Computed values

Q: What does LC-ωPBE give for orthorhombic Ba2SmInTe5 (Cmc21, no. 36) (after r2SCAN+rVV10 structural relaxation) (remark: 4f levels left out)?
A: The calculated band gap is 5.59 eV.

Q: What does optB88-vdW give for monoclinic molybdenum pentafluoride (C2/m, no. 12)?
A: The lattice constant a is 9.493 Å, the lattice constant b is 14.250 Å, the lattice constant c is 5.043 Å and the cell angle β is 97.76 degrees.
Measurements on it find a = 9.65, b = 14.245, c = 5.31 Å (293 K, powder XRD, on the paper's own axes).

Task: estimate the LAK result for CsCl-type MgAg.
Answer: elastic constant C33 74.1 GPa, elastic constant C44 45.8 GPa and elastic constant C66 45.8 GPa
Measurements on it find a C44 of 47.5 GPa (at 300 K, by ultrasonic pulse-echo, on a single crystal).

Task: estimate the DFT-PBEsol result for monoclinic lanthanum calcium oxyborate (Cm, no. 8).
Answer: elastic constant C33 157 GPa, elastic constant C44 31.7 GPa and elastic constant C66 43.3 GPa